Computed values

## Zr3Ta2C5 [R-3m]
DFT (PBE) results
DOS within ~0.2 eV of EF: 0.290 states/eV per atom
modulus of rigidity (Hill average): 191.0 GPa
Young's modulus E in the Hill approximation: 460.9 GPa
c11: 506.4 GPa
c12: 129.6 GPa
c13: 148.3 GPa

## rutile VO2, (1 0 0)-oriented surface, 9.1-Å-thick slab
DFT (PBEsol) results
electron work function: 5.69 eV
experimental value: VO2 (P21/c): work function 4.81 eV

## Al4TeSeS2, neutral vacant tellurium site (VTe) in a sheet, 32-atom supercell
r2SCAN meta-GGA results
remark: doubtful
valence band maximum below the vacuum level: 5.57 eV

## MgCu2-type Al2Sc, hafnium dopant on a scandium site (HfSc), 25% Hf doping
DFT (PBEsol) results
DOS within ~0.4 eV of EF: 0.472 states/eV per atom

## MoW2 [I4/mmm, no. 139]
DFT (PBEsol) results
DOS within ~0.2 eV of EF: 0.513 states/eV per atom

## HfS3 [P21/m, no. 11], 2D sheet, 2 ML
PBE+D3(BJ) results
hole conductivity effective mass (directional harmonic mean): 0.479 m₀

## 8H-ZnS [P63mc], neutral Zn vacancy (site 3 of 4), 48-atom cell, Zn-rich
DFT (PBEsol) results
formation energy E_f: 4.12 eV

## CoGe [Pm-3m, no. 221]
DFT (PBEsol) results
lattice constant a: 2.883 Å
ρ: 9.120 g/cm³
mean distance to the closest neighbouring atom: 2.496 Å
minimum distance between any two atoms: 2.496 Å
experimental value: CoGe (Ni3Sn4 type, C2/m): density 8.24 g/cm³ (pycnometric)

## Cd3Mg3SeTe5 [Cm, no. 8]
DFT-LDA results
hole conductivity effective mass (directional harmonic mean): 0.296 m₀

## Ga3In3B2N8 [Cm, no. 8]
DFT (PBE) results
mean bond length at the B site for 4-fold coordination: 1.932 Å

## FeNi3 [I4/mmm, no. 139]
DFT (PBEsol) results
DOS within ~0.2 eV of EF: 0.989 states/eV per atom
average Fermi velocity: 2.420 10⁵ m/s
spin polarization around the Fermi energy: -67.18 %
largest atomic spin magnetic moment: 2.741 Bohr magnetons
experimental value: FeNi3 (phase not stated): ordered moment 2.97 μB (for Fe, ordered alloy, order about 0.9 assumed, neutron diffraction)

## L12-ordered PtFe3, (1 1 1)-oriented surface, 8.6-Å-thick slab
DFT (PBE) results
electron work function: 4.82 eV

## W2MoGe2Si4 [Imm2]
SevenNet-l3i5 (machine-learned potential) results
atomic volume: 14.3 Å3/atom

## Sb2Te3 [R-3m, no. 166], 2D sheet, 1-layer-thick film
DFT-LDA results
formation energy from the elements: -0.05 eV atom⁻¹

## AlN [Fm-3m, no. 225], (1 1 0)-oriented surface, 10.0-Å-thick slab
DFT (PBE) results
calculated smallest valence-to-conduction band gap at the same k-point: 1.090 eV
experimental value: AlN (F-43m): smallest direct gap 5.93 eV (film, spectroscopic ellipsometry)

## La3PTe2 [I4/mmm], (110) surface, 9.5 Å film
r2SCAN meta-GGA results
remark: doubtful
Fermi-level density of states: 0.339 states/eV per atom

## RhRu [R-3m, no. 166], (11-20)-oriented surface, 4.0-Å-thick slab
DFT (PBE) results
electron work function: 4.31 eV

## ordered Sc0.5In0.5N [P2/m, no. 10]
HSE06 hybrid DFT results
calculated widest DOS gap near the Fermi level EF: 2.693 eV
calculated highest occupied to lowest unoccupied eigenvalue gap: 2.693 eV

## SnGeSTe [R3m, no. 160], aluminum dopant on a tin site (AlSn), 1-in-7 replacement
PBE0 results
calculated highest occupied to lowest unoccupied eigenvalue gap: 1.143 eV
net spin magnetisation per cell: 1 Bohr magnetons
largest atomic spin magnetic moment: 0.120 Bohr magnetons

## Ga3InTe2Se2 [P3m1, no. 156], neutral antisite gallium on the tellurium sublattice (GaTe) (site 1 of 2), 32-atom supercell
r2SCAN+D3(BJ)-ATM results
remark: doubtful: the moment doesn't fit the electron count, so bands are partly filled on this k-mesh
net spin magnetisation per cell: 0.778 Bohr magnetons
largest atomic spin magnetic moment: 0.097 Bohr magnetons

## ordered In0.25Ga0.75Sb [P-43m, no. 215]
DFT (PBE) results
InSb–GaSb mixing energy (F-43m endmembers as reference): 12.98 meV per atom

## BiSbS3, sheet
r2SCAN meta-GGA results
conduction band minimum below the vacuum level: 5.02 eV

## W6Ta [C2/m, no. 12]
DFT (PBEsol) results
DOS within ~0.2 eV of EF: 0.379 states/eV per atom

## GaTlTe2 [I4/mcm, no. 140], (1 0 1)-oriented surface, 10.5-Å-thick slab
LAK results
remark: doubtful: it includes the strain energy of another functional's geometry
surface energy σ: 0.28 J/m²